Mg2MnSe3 (space group Imm2) by PBEsol+SOC (remark: not the ground state) => largest single-site spin moment (m_max) 4.298 Bohr magnetons, highest atom-resolved orbital moment mL in absolute value 0.012 Bohr magnetons
Co4InO8 (space group F-43m), (001) surface, 12.2 Å film by DFT-HSE06 (remark: doubtful: differences from other cells or methods may come from unequal k-meshes, smearings or other settings) => largest single-site spin moment (m_max) 1.421 Bohr magnetons
FeN6Ti5 (010) surface (space group C2/m), 13.4 Å slab by HSE12s (remark: not the ground state) => largest single-site spin moment (m_max) 3.665 Bohr magnetons
K2UF6 (space group P-62m) by DFT-PBEsol => largest single-site spin moment (m_max) 1.671 Bohr magnetons
Rh2Pd13 (space group P-1) by HISS (remark: doubtful) => largest single-site spin moment (m_max) 1.739 Bohr magnetons
neodymium mononitride (space group Fm-3m) by DFT-HSE06 => largest single-site spin moment (m_max) 2.847 Bohr magnetons; vs lab value: ordered moment 2.69 μB (for Nd, powder neutron diffraction)
BaNbO6Rh (space group P312) by DFT-HSE06 => largest single-site spin moment (m_max) 1.122 Bohr magnetons
Cu2RbS4V (space group Ama2), substitutional P impurity at the S site (next to 2 Cu and 1 V), 1 out of 16 by DFT-PBEsol (remark: doubtful: the result may have an error that comes from the set-up or the analysis) => largest single-site spin moment (m_max) 0.175 Bohr magnetons